First-principles data

Task: estimate the GGA-PBEsol result for BaSr₃Zn₃F₁₄ in #157.
Answer: ΔE_mix vs. P6̄2m Sr₄Zn₃F₁₄ and P6̄2m Ba₄Zn₃F₁₄ 12.17 meV per atom

Q: What does LDA give for a sheet of GeI2 in P63mc (4 layers)?
A: The computed minimum direct energy gap is 1.943 eV.
As measured, bulk GeI2 (P-3m1) has a band gap of 2.59 eV (optical measurement).